{"compound": "Cs2SrSnGeTe4", "space_group": "Cm", "system": "on the lattice of Cs2SrSnGeSe4", "method": "mBEEF", "effective mass of electrons [m0]": 0.33}
{"compound": "cubic Ni2GaS4", "space_group": "#227", "method": "r2SCAN", "bulk modulus B0 [GPa]": 105}
{"compound": "Cr3Ir", "space_group": "Immm", "method": "MACE-MPA-0 (machine-learned potential)", "mean atomic volume [Å³/atom]": 12, "experimental value": "Cr3Ir (Pm-3n): volume = 12.85 Å³/atom (diffraction)"}
{"compound": "monoclinic Cs2BaGe2Te4", "space_group": "#12", "method": "PBEsol", "remark": "doubtful", "harmonic average of the effective mass of holes over crystal directions [m0]": 0.629}
{"compound": "tetragonal CaScAl6", "space_group": "#123", "method": "r2SCAN", "density of electronic states g(E) within roughly 0.2 eV on either side of the Fermi level [states/eV per atom]": 0.322}
{"compound": "wurtzite HgTe", "space_group": "P63mc", "method": "PBEsol", "mass per unit volume [g/cm³]": 7.866, "average distance from each atom to its closest neighbor [Å]": 2.822, "cell parameter a [Å]": 4.603, "lattice parameter c [Å]": 7.553, "mean distance between the mercury site and the 4 closest atoms [Å]": 2.823, "experimental value": "HgTe (zincblende, F-43m): density = 8.1 g/cm³ (300 K)"}
{"compound": "orthorhombic CoAgPtNiAl4", "space_group": "#47", "method": "PBEsol", "mean atomic volume [Å³/atom]": 13}
{"compound": "La3Ni2S6", "space_group": "I4/mmm", "method": "r2SCAN", "mean atomic volume [Å³/atom]": 22}
{"compound": "tetragonal IrPtNi4Al6", "space_group": "#107", "method": "PET-OMat-S (machine-learned potential)", "mean atomic volume [Å³/atom]": 13}
{"compound": "tetragonal Ba2AuAg3Pb4", "space_group": "#115", "method": "BEEF-vdW", "density of electronic states g(E) within roughly 0.2 eV on either side of the Fermi level [states/eV per atom]": 0.542}
{"compound": "orthorhombic Sn (elemental tin)", "space_group": "#63", "system": "+3% equibiaxial strain in (001), other strain components zero", "method": "r2SCAN+D3(BJ)", "remark": "doubtful: the gap is so narrow that the bands may be crossed or inverted", "theoretical energy gap [eV]": 0.1, "experimental value": "unstrained Sn (α (gray tin)): band gap = 0.0 eV"}
{"compound": "hexagonal ScV2B6", "space_group": "#191", "method": "r2SCAN+rVV10", "mean atomic volume [Å³/atom]": 8}
{"compound": "tetragonal Ta2Co3Al", "space_group": "#123", "method": "LDA", "density of electronic states g(E) within roughly 0.2 eV on either side of the Fermi level [states/eV per atom]": 0.906}
{"compound": "orthorhombic Ag2MgCl2Br2", "space_group": "#65", "method": "vdW-DF2", "theoretical minimum direct energy gap [eV]": 1.188}
{"compound": "trigonal BaY2Se3", "space_group": "#164", "system": "P-3m1 configuration", "method": "r2SCAN", "mass per unit volume [g/cm³]": 5.592, "average distance from each atom to its closest neighbor [Å]": 2.981, "cell parameter a [Å]": 4.237, "lattice parameter c [Å]": 21.09}
{"compound": "orthorhombic V4CoNi3Si4", "space_group": "#25", "system": "at a pressure of 2 GPa", "method": "r2SCAN", "longest V–X distance (X = first-shell neighbor) [Å]": 2.980, "ΔV/V0 [%]": -1.057}
{"compound": "orthorhombic BaSrP2F10", "space_group": "#44", "method": "PBEsol", "remark": "doubtful: it relaxed to a cell whose proportions differ from the given one's by over 8%", "mean atomic volume [Å³/atom]": 16}
{"compound": "NiZrGeAs", "space_group": "P4/nmm", "system": "+2.25% shear strain between [110] and [001]", "method": "TM", "density of electronic states g(E) within roughly 0.2 eV on either side of the Fermi level [states/eV per atom]": 0.674, "spin polarization ratio near the Fermi energy [%]": -37.28, "highest spin moment of any atom [μ_B]": 0.198}
{"compound": "tetragonal NbIrGa5", "space_group": "#123", "system": "at a pressure of 15 GPa", "method": "LDA (VWN)", "density of electronic states g(E) within roughly 0.2 eV on either side of the Fermi level [states/eV per atom]": 0.432}
{"compound": "hexagonal CoN (cobalt mononitride)", "space_group": "#187", "method": "RPA@r2SCAN", "E_f [eV/atom]": 0.7}
{"compound": "cubic CaLi2Ga", "space_group": "#225", "method": "PBEsol", "elastic modulus C44 [GPa]": 14.40}
{"compound": "cubic Hf4O", "space_group": "#221", "method": "r2SCAN", "ν (Hill average)": 0.255, "polycrystalline longitudinal sound velocity [km s⁻¹]": 4.394, "transverse wave speed cT in a polycrystalline solid [km s⁻¹]": 2.520, "θD^el [K]": 318.0}
{"compound": "monoclinic Mg3P2 (trimagnesium diphosphide)", "space_group": "#12", "system": "-2.4% equibiaxial strain in (001), other strain components zero", "method": "HSE06", "average distance from each atom to its closest neighbor [Å]": 2.494, "smallest first-neighbour distance of magnesium [Å]": 2.415, "longest Mg–X distance (X = first-shell neighbor) [Å]": 2.995}
{"compound": "orthorhombic RuCo2NiRhAl5", "space_group": "#38", "method": "HSE06", "remark": "doubtful", "mean atomic volume [Å³/atom]": 12}
{"compound": "Ta2Ir3Co3", "space_group": "Pm", "method": "r2SCAN", "mass per unit volume [g/cm³]": 17.21, "average distance from each atom to its closest neighbor [Å]": 2.592, "cell parameter a [Å]": 5.355, "unit-cell parameter b [Å]": 4.309, "lattice parameter c [Å]": 5.376, "conventional unit cell angle β [degrees]": 119.8}
{"compound": "monoclinic C18H10Br2N2", "space_group": "#14", "method": "HSE06+D3", "remark": "doubtful", "effective mass of electrons [m0]": 3.32}
{"compound": "tetragonal CdHgZnTe3", "space_group": "#107", "system": "at a pressure of 1 GPa", "method": "SevenNet-0 (machine-learned potential)", "mean atomic volume [Å³/atom]": 27}
{"compound": "trigonal RhNiCuAl2", "space_group": "#156", "system": "at a pressure of 3 GPa", "method": "SevenNet-0 (machine-learned potential)", "mean atomic volume [Å³/atom]": 14}
{"compound": "trigonal Mo2Ru7Co", "space_group": "#156", "method": "OFR2", "net magnetization [μB per atom]": 0.1}
{"compound": "cubic Co8Mn3AlGa4", "space_group": "#221", "method": "HSE06", "density of electronic states g(E) within roughly 0.4 eV on either side of the Fermi level [states/eV per atom]": 0.498, "spin polarization ratio near the Fermi energy [%]": -44.73, "highest spin moment of any atom [μ_B]": 3.567}
{"compound": "rhombohedral Rb2K2CdBi2", "space_group": "#166", "method": "SevenNet-l3i5 (machine-learned potential)", "remark": "without LO-TO splitting", "maximum zone-center phonon frequency (no LO-TO splitting) [cm⁻¹]": 159}
{"compound": "orthorhombic RuCu3Al8", "space_group": "#21", "method": "PBEsol", "density of electronic states g(E) within roughly 0.4 eV on either side of the Fermi level [states/eV per atom]": 0.405}